Calculated properties

| formula | space group | system | functional | remark | result | observed |
|---|---|---|---|---|---|---|
| AlAuMn2 | Pmmm | ε_biax = -1.5% in the (001) plane | DFT-LDA | - | N(E) within ~0.2 eV of EF 0.891 states/eV per atom; average electron speed at the Fermi level 2.759 10⁵ m/s; spin polarization near EF -28.71 %; largest local spin magnetic moment μ_spin 2.610 Bohr magnetons | - |
| In3Al2As4Sb | Cm | - | PET-OMAD-S (machine-learned potential) | - | Debye temperature from elastic wave velocities 256.9 K | - |
| CuAu-ordered Ga2AsSb | P-4m2 | biaxially strained by +3% in the (001) plane, cell otherwise fixed | GGA-PBEsol | without LO-TO splitting | maximum zone-center phonon frequency (no LO-TO splitting) 224 1/cm | - |
| minrecordite (ZnCaC2O6) | - | - | r²SCAN+D3(BJ)-ATM | - | cell volume per atom 11 A^3/atom | - |
| ZrCrN2 | R-3m | at 6 GPa | GGA-PBEsol | - | magnetic moment per atom 0.5 μB per atom | - |
| Al8Se7S | Cm | - | MACE-MPA-0+D3(BJ) (machine-learned potential) | - | cell volume per atom 24 A^3/atom | - |
| GeSnO3 | I4/m | 0.5 GPa | GGA-PBE | - | a-axis lattice constant 13.50 angstrom; c-axis lattice parameter 3.728 angstrom; volumetric mass density 4.678 g/cm3; average nearest-neighbor distance 1.962 angstrom; mean bond length between the Sn site and its 5 nearest neighbours 2.057 angstrom | - |
| Sb | Pm-3m | - | WC | - | average electron speed at the Fermi level 15.73 10⁵ m/s | - |
| α-GaPO4 | - | - | DFT-LDA | - | cell volume per atom 12 A^3/atom | volume = 12.74 Å³/atom (293 K, diffraction) |
| Pt3Zn3SnSb | Pmm2 | -0.75% biaxial strain in the (100) plane | GGA-PBE | - | a-axis lattice constant 4.933 angstrom; lattice parameter b 6.098 angstrom; c-axis lattice parameter 4.619 angstrom; volumetric mass density 12.21 g/cm3; average nearest-neighbor distance 2.669 angstrom; shortest bond length from Sb to its first coordination sphere 2.729 angstrom | - |
| Al2SeS | P-6m2 | - | PBE+D3(BJ) | - | single-crystal elastic constant C13 9.94 GPa; single-crystal elastic constant C33 38.76 GPa; single-crystal elastic constant C44 8.64 GPa; Poisson's ratio (Voigt–Reuss–Hill average) 0.254 | - |
| Zr2PbCaO6 | I-42m | - | MACE-MPA-0 (machine-learned potential) | - | ΔHf -3.0 eV/atom | - |
| zinc-blende AlP | F-43m | - | GGA-PBEsol | without LO-TO splitting | maximum zone-center phonon frequency (no LO-TO splitting) 434 1/cm | zone-centre TO phonon = 54.62 meV, or 440.5 cm⁻¹ (zincblende, 300 K) |
| MnSiSb2 | P3m1 | ε_biax = +3% in the (0001) plane | DFT-LDA | - | magnetic moment per atom 0.8 μB per atom | - |
| Ru2NbTi | Pmma | ε_biax = -1% in the (001) plane | GGA-PBE | - | maximum first-shell bond length around ruthenium 3.086 angstrom; εzz (z normal to the (001) plane) 1.038 % | - |
| Cu3Co3MnNb | P-4m2 | - | SevenNet-l3i5 (machine-learned potential) | - | bulk modulus 124 GPa | - |
| CoRh | P4/mmm | - | GGA-PBE | - | magnetic moment per atom 1.1 μB per atom | - |
| alpha-SnPbF4 | P4/nmm | - | r²SCAN+rVV10 | - | a-axis lattice constant 4.263 angstrom; c-axis lattice parameter 10.31 angstrom; volumetric mass density 7.120 g/cm3; average nearest-neighbor distance 2.271 angstrom | a = 4.226, c = 11.441 Å (tetragonal, 300 K, neutron diffraction), density = 6.57 g/cm³ (tetragonal, X-ray density) |
| marcasite-type RuSb2 | - | ε_biax = -1.5% in the (100) plane | GGA-PBE | - | E(ε) − E(0) 6.667 meV/atom; mean in-plane stress (negative in compression) -3.253 GPa | - |
| CdMgTe2 | P3m1 | - | GGA-PBE | - | a-axis lattice constant 4.643 angstrom; c-axis lattice parameter 7.577 angstrom; volumetric mass density 4.600 g/cm3; average nearest-neighbor distance 2.833 angstrom | - |
| brunogeierite (GeFe2O4) | - | ferromagnetic | PBE+U | - | magnetic moment per atom 1.1 μB per atom | - |
| HS | P41212 | - | r²SCAN+D3(BJ) | - | bulk modulus 11 GPa | - |
| In2Sb2SeS2Te3 | - | isolated sheet, with the lattice vectors of Bi2Sb2SeS2Te3 | GGA-PBEsol | - | calculated VBM–CBM gap 0.0 eV | - |
| VNb2Ta3N6 | P3 | ε_biax = +1.2% in the (0001) plane | optB86b-vdW | - | N(E) within ~0.4 eV of EF 0.158 states/eV per atom | - |
| ZrSSe | P-6m2 | - | PBE+D3(BJ) | - | cell volume per atom 23 A^3/atom | - |
| B2 RuSc | - | - | revTPSS | - | cell volume per atom 16 A^3/atom | volume = 16.43 Å³/atom (diffraction) |
| SnSb | P6/mmm | - | GGA-PBEsol | - | cell volume per atom 27 A^3/atom | SnSb (Fm-3m): volume = 28.79 Å³/atom (diffraction) |
| w-AlN | - | biaxially strained by -2.4% in the (10-10) plane, cell otherwise fixed | GGA-PBEsol | - | harmonic average of the effective mass of holes over crystal directions 0.673 m₀; E(ε) − E(0) 18.50 meV/atom; mean in-plane stress (negative in compression) -12.33 GPa | - |
| Cs2BaSnI6 | P4/m | - | GGA-PBE | - | electron effective mass m* 0.23 m₀ | - |
| cubic K2SnCl6 | Fm-3m | +2% uniaxial strain along [111], other dimensions held | PBE0@PBE | - | calculated VBM–CBM gap 4.6 eV | - |
| SnSi3C4 | P-43m | - | DFT-LDA | - | bulk modulus 205 GPa | - |
| Co2NiAl4 | Cm | - | r²SCAN | - | cell volume per atom 12 A^3/atom | - |